Calculated properties

Within the learned potential PET-MAD, at its own relaxed structure and not DFT's, ZrYSi2 (Pmmn) is found to have a mean atomic volume of the MLFF-optimized structure of 19.51 Å³ per atom, an E_f (MLIP energies, MLIP-relaxed geometries) of -0.907 eV per atom and a formation energy with respect to competing phases, with relaxations and energies from the same ML interatomic potential of 48 meV per atom.

Within our DFT code (PBEsol), SiC: 4H-SiC with 1 Al and 2 C added, and 2 Si removed, in charge state −1, structure 1fa812 is found to have an E − E_start of -4.22 eV.

CoUTe2 (P4/nmm) was studied in r²SCAN, where its magnetic moment equals 0.42 μB per atom.

Within our DFT code (PBEsol), Si: the Si(001) surface with 2 F and 1 Si added, structure c36c48 is found to have an E − E_start of -2.36 eV.

K26Si6O25 (P3) was studied in r²SCAN, where its theoretical density equals 2.43 g/cm^3, its formation energy ΔE_cp relative to the most competing phases equals 33 meV per atom and its cohesive energy per atom equals 4.25 eV per atom.

Ca5Si2N6 (C2/c) was studied in r2SCAN+U ΔSCF, scaled to measurement, where its est. lowest Eu(II) 4f-to-5d transition energy in absorption equals 1.47 eV.

Within r²SCAN, AlAgGeSe4 (I-4) is found to have an ion-clamped dielectric constant (r²SCAN) of 6.61.

HfBaSi3O9 (P-6c2) was studied in r²SCAN, where its calculated minimum vertical gap between the valence and conduction bands equals 5.53 eV.

Within our DFT code (PBEsol), HfO2: the (−111) surface of monoclinic HfO2 with 1 C, 2 F and 3 H added, structure 97c7a8 is found to have an E − E_start of -1.30 eV.

Within the study of doping limits (r2SCAN, against HSE06's band edges), rock-salt MgS (Fm-3m) is found to have an E_C − E_F at the n-type doping limit of 0.07 eV and a Fermi-level limit for hole doping, measured upward from the top of the valence band of -0.02 eV.

Within r2SCAN+rVV10, AcAlN2 (Cmce) is found to have a magnetic moment of 0.00 μB per atom.

KYTe2 (R-3m) was studied in r2SCAN+rVV10, where its volume equals 35.0 Å³ per atom.

the Pd–MgS–InP(110) heterostructure with 2 atomic planes of MgS was studied in PBEsol, where its log10 of the gap-state density at midgap equals 13.39 per eV and cm² and its separation work equals 1.25 J/m^2.

indium(III) chloride (C2/m) was studied in r2SCAN+rVV10, averaged at 300 K, where its mean hole effective mass m_h* equals 3.18 m_e.

Ga3Fe6Mn3Ge2 (P4mm) was studied in r²SCAN, where its formation energy equals -0.10 eV per atom.

Within VASP (PBEsol), the TiN (B1) phase at N richness 1 is found to have an average work function Φ_avg of 3.31 eV, a work function variability of 911 meV and an average surface stress of 4.11 N/m.

Within r²SCAN, MgPoO3 (R-3) is found to have a volume of 12.9 Å³ per atom.

Pt3Ge (I4/mcm) was studied in r²SCAN, where its theoretical density equals 17.88 g/cm^3, its formation energy ΔE_cp relative to the most competing phases equals 13 meV per atom, its cohesive energy per atom equals 5.54 eV per atom and its DOS(E_F) equals 0.17 per eV per atom.

Within r2SCAN with independent particles and G0W0's gap, where absorption reaches 1 per μm, alpha-lithium oxide (gap: G0W0, wavelength: 589, thickness: 500) (remark: by direct transitions alone, 0.52 eV above the indirect gap) is found to have a photon energy at which the absorption coefficient reaches 1 μm⁻¹ of 8.72 eV.

Within r2SCAN+rVV10, SnClF3 (I4mm) is found to have a volume of 18.7 Å³ per atom.

Within r²SCAN, RuSb (Pnma) is found to have a formation energy of -0.15 eV per atom.

W3Se2Br2 (P-1) was studied in HSE06, where its calculated minimum vertical gap between the valence and conduction bands equals 2.27 eV.

Within r²SCAN, NiCoSi (P-62m) is found to have a volume of 10.7 Å³ per atom.

Within r2SCAN+rVV10, In3RbBr4 (Pmmn) is found to have a theoretical density of 4.68 g/cm^3 and a cohesive energy per atom of 2.87 eV per atom.

Measurements on Os2La (Fd-3m) find a volume of 19.29 Å³/atom (diffraction). C15 Os2La was studied in r²SCAN, where its volume equals 19.2 Å³ per atom.

Within r2SCAN+rVV10, Ga3Mo2B2(0 1 0) surface (Cmmm) is found to have a surface energy σ of 0.56 J/m^2.

Within PBE-D3(BJ), ATO-type GaPO4 at 250 K and 2.5 bar is found to have a framework energy above the quartz analogue of 9.4 kJ/mol per T.

the mixed FSi–SiBr dimer structure (ε = −1.5%) was studied in r2SCAN ΔSCF with a full core hole, where its Si 2p core-level shift of the right atom equals 0.68 eV.

Within r²SCAN, β-gallium oxyhydroxide (Pmn21) is found to have an ion-clamped dielectric constant (r²SCAN) of 3.64.

Within HSE (25% exact exchange, 33% in cubic BN), B-doped diamond (C) with a dopant concentration of 10^19.6 cm⁻³, annealed at 600 °C after growth at 1700 °C and a hydrogen pressure of 10^−1 bar (remark: hydrogen from H2 or its compound with the anion, whichever gives it the lower chemical potential) is found to have an acceptor level E_A of 0.318 eV.

RuLa2(0 1 0) surface (Pnnm) was studied in PBE, where its vacuum work function equals 2.40 eV.

Within r2SCAN+rVV10, the (100) surface of V2ReTc (Fm-3m) is found to have a surface energy σ of 4.19 J/m^2.